Simulation summary

At the DFT (r2SCAN) level, Tm2Fe2Br (P6_3/mmc, hexagonal) (remark: 4f moments left out; the magnetic order is undecided) shows a largest site-resolved magnetic moment of 1.45 μ_B, a magnetisation μ0M of 0.00 T, a Fermi-level spin polarization magnitude of 0.00 % and an energy by which FM order is favored over the best competing order of 0.0 meV per magnetic atom.
At the r2SCAN+rVV10 level, CsBaTa3Ru8In2Sn5 (Pmmm, orthorhombic) shows a magnetic moment of 0.00 Bohr magnetons per atom.
At the DD-RSH-CAM with spin-orbit coupling level, In2AlAs3 (Cc) shows a theoretical band gap of 1.27 eV.
At the G0W0@r2SCAN (with r2SCAN's spin-orbit coupling added) level, Zn2SnSiAs4 (I-4, tetragonal) shows a theoretical smallest direct gap from G0W0 with spin-orbit coupling of 1.31 eV and a theoretical energy difference between the lowest direct and fundamental quasiparticle gaps (G₀W₀ including spin–orbit coupling) of 0.00 eV.
According to DFT (r2SCAN), TiFe2Co2Ni (P4/nmm, tetragonal) has a magnetic moment of 0.08 Bohr magnetons per atom.
At the r2SCAN+rVV10 level, NaTiW3Si8N16 (P-6m2) shows a formation energy from the elements of -1.20 eV per atom.
According to r2SCAN+rVV10, a neutral vacancy on the Te sublattice in LiIn4Al3As6Te2 (P-4m2, tetragonal) has a total magnetic moment change ΔM upon vacancy formation of 0.00 μ_B.
According to optB86b-vdW, GeS (R3m, rhombohedral) has a volume of 20.3 A^3/atom. Experimentally, GeS (Pnma) has a volume of 20.48 Å³/atom (diffraction).
According to the study of doping limits (r2SCAN, against HSE06's band edges), Y4C3 (I-43d, cubic) has an n-type doping limit below the conduction band minimum of 0.04 eV and an EF − EV at the p-type doping limit of 0.28 eV.
According to DFT (r2SCAN), Fe4AlSi (P3m1, trigonal) has a magnetic moment of 1.45 Bohr magnetons per atom.
According to DFT (r2SCAN), a (0001)-oriented SrThB4C2 surface (R-3m, rhombohedral) has a surface energy per unit area of 1.12 J m-2.
At the DFT (r2SCAN) level, LiCuAl2S4 (P21) shows an electron effective mass for density of states calculations of 0.37 mₑ, a m*_DOS,h of 2.43 mₑ, a minimum interband spacing to the next-higher band over near-edge electron states of 0.13 eV, a lightest principal electron mass of 0.33 mₑ, a heaviest principal electron mass of 0.43 mₑ and an abs(Ec↑ − Ec↓) of 0.00 eV.
According to DFT (r2SCAN), ScMn6Ge6 (P6/mmm, hexagonal) has a largest site-resolved magnetic moment of 2.42 μ_B, a magnetisation μ0M of 0.00 T, a Fermi-level spin polarization magnitude of 0.00 % and an energy by which FM order is favored over the best competing order of -15 meV per magnetic atom. As measured, ScMn6Ge6 (P6/mmm) has an ordered moment of 1.94 μB (for Mn, 300 K, neutron powder diffraction).
According to hybrid DFT (HSE06), In6Se7 (P21/m) has a theoretical band gap of 0.31 eV. Experiment gives In6Se7 (P21/m) a band gap of 0.34 eV (monoclinic, In6Te7 type, indirect).
At the r2SCAN+rVV10 level, HgInGaSnP4 (I-4, tetragonal) shows a magnetic moment of 0.00 Bohr magnetons per atom.
According to r2SCAN+U, CrVO3 (R-3, rhombohedral) has a shear modulus of 109 GPa and a Young's modulus E of 281 GPa.
According to DFT (r2SCAN), KNpO4 (Cmmm, orthorhombic) has a formation energy from the elements of -2.54 eV per atom.
At the DFT (r2SCAN) level, Ba3GaO (Pm-3m, cubic) shows a volume of 32.0 A^3/atom.
At the DFT (r2SCAN) level, TiCr2 (P4/nmm, tetragonal) shows a formation energy from the elements of 0.06 eV per atom.
According to DFT (r2SCAN), a (0001)-oriented Cs2Pd9Pt4Rh2Te30 surface (P-31m, trigonal) (slab: large) has an adsorption energy of OH calculated with the r²SCAN functional of 0.55 eV, an adsorption energy of OOH calculated with the r²SCAN functional of 3.53 eV and an adsorption energy of OH relative to that of OOH at the r²SCAN level of -2.98 eV.
According to DFT (r2SCAN), LaTaO4 (C2/c, monoclinic) has a ρ_calc of 7.69 g/cc, an energy relative to competing phases of -50 meV per atom and a cohesive energy of the solid of 7.39 eV per atom.
According to DFT (r2SCAN), Sr2CaTi3Si3 (P6_3/mcm, hexagonal) has a volume of 24.3 A^3/atom.
At the r2SCANh level, Ca8Ge15RuO40 (Pm, monoclinic) shows a volume of 10.8 A^3/atom.
At the DFT (r2SCAN) level, V4O (P4/nmm, tetragonal) shows a shear modulus of 64 GPa and a Young's modulus E of 167 GPa.
According to DFT (r2SCAN), NiHf11O24 (P-1, triclinic) has a volume of 11.4 A^3/atom.
According to r2SCAN+U, with faces that a learned potential relaxed and DFT didn't, NaMn2FeO6 (C2/m, monoclinic) has a nanoparticle formation energy ΔEf at a size of 5 nm, using slab models relaxed only with a machine-learned interatomic potential of -1.769 eV per atom.
At the HSE06 (on a learned potential's structures, which DFT didn't relax again where its forces were small, with any size correction from that potential's own relaxations, and in HSE06's lattice) level, Ca6GeO8 (Fm-3m, cubic) (ion: Cu, by: interstitial, directions: 1) shows an Em (Cu_i, lowest-barrier path, HSE06) of 3.50 eV.
According to DFT (r2SCAN), a (001)-oriented K3CaHP2O8 surface (C2/m, monoclinic) has an ionization energy of 5.01 eV.
According to hybrid DFT (HSE06), Na2CdTe2 (Cmc2_1, orthorhombic) has a theoretical band gap of 1.97 eV.
According to hybrid DFT (HSE06), Pb2Bi2Cu2O4TeSe (P4mm, tetragonal) has a theoretical direct band gap of 0.98 eV.
At the DFT (r2SCAN) level, ZrMnSi (Pnma, orthorhombic) shows a largest site-resolved magnetic moment of 3.23 μ_B, a magnetisation μ0M of 0.00 T, a Fermi-level spin polarization magnitude of 0.00 % and an energy by which FM order is favored over the best competing order of -71 meV per magnetic atom.
According to r2SCAN+rVV10, a neutral Sc vacancy in ScSbSe3 (R3m) (Sc-rich) has a defect formation energy of 6.39 eV.